Computed values

formula & symmetry & case & method & remark & result & expt. \\
\hline
Cd3SSeTe & #156 & - & HSEsol & - & calculated largest spacing between adjacent energy levels near the Fermi level 0.750 eV; calculated E$_{LUMO}$ − E$_{HOMO}$ 0.750 eV & - \\
Ni2MnIn & Fm-3m & (110) surface, 6.4 Å film & DFT (LDA) & - & average DOS within approximately ±0.2 eV of the Fermi level 0.669 states/eV per atom; spin polarisation in the vicinity of the Fermi level -13.72 %; largest local magnetic moment (spin contribution) 3.783 μB & - \\
rutile-type IrO$_2$(1 0 0) & - & d$_{slab}$ = 11.2 Å & vdW-DF-cx & doubtful: it includes the strain energy of another functional's geometry & surface formation energy 2.42 J m⁻² & - \\
orthorhombic K$_{2}$AuAs & #63 & - & PET-OMAD-S+D3(BJ) (machine-learned potential) & - & bulk modulus K 28 GPa & - \\
AlLi$_2$Pd(1 1 0) & F$\bar{4}$3m & d$_{slab}$ = 8.6 Å & DFT-PBEsol & - & E$_{vac}$ − E$_F$ 3.97 eV & - \\
6H-CdI$_2$ & P3m1 & - & PBE+D3(BJ) & - & formation energy from the elements -0.88 eV/atom & CdI2 (phase not stated): formation enthalpy = -48 kcal/mol (298 K) \\
Ga2PSb & Pmn21 & (110) surface, 10.7 Å film & HSE03 & - & calculated lowest direct bandgap 1.415 eV & - \\
P$_2$Si & Pbam & V$_{Si}^{0}$ (site 2 of 2), cell size N$_{atoms}$ = 48 & PBE+D3(BJ) & - & mean outward NN displacement Δr around the defect -0.602 angstrom; maximum atomic displacement in the host lattice 2.152 angstrom & - \\
PdPtSi$_2$(1 0 0) & Pmn2$_1$ & d$_{slab}$ = 5.3 Å & DFT-PBEsol & - & E$_{vac}$ − E$_F$ 4.75 eV & - \\
marcasite FeTe2 & Pnnm & - & DFT-PBE & - & a-axis length 5.259 angstrom; lattice parameter b 6.257 angstrom; lattice constant c 3.894 angstrom & a = 5.29, b = 6.27, c = 3.86 Å (on the paper's own axes) \\
PtPdSi & I-4m2 & neutral Pt-on-Si antisite, 24-atom cell & DFT-PBE & - & average DOS within approximately ±0.4 eV of the Fermi level 0.416 states/eV per atom & - \\
HfRhSi & P$\bar{6}$2m & - & PET-MAD-S 1.6 (machine-learned potential) & - & single-crystal elastic constant C44 107.4 GPa; maximum zone-centre phonon frequency ω$_{max}$ of the modelled cell 370.6 1/cm; polycrystalline Poisson's ratio ν (Hill average) 0.267; polycrystalline longitudinal elastic wave velocity v$_l$ 5.335 km s⁻¹; polycrystalline shear wave velocity 3.008 km s⁻¹; Debye characteristic temperature from elastic data 399.4 K & - \\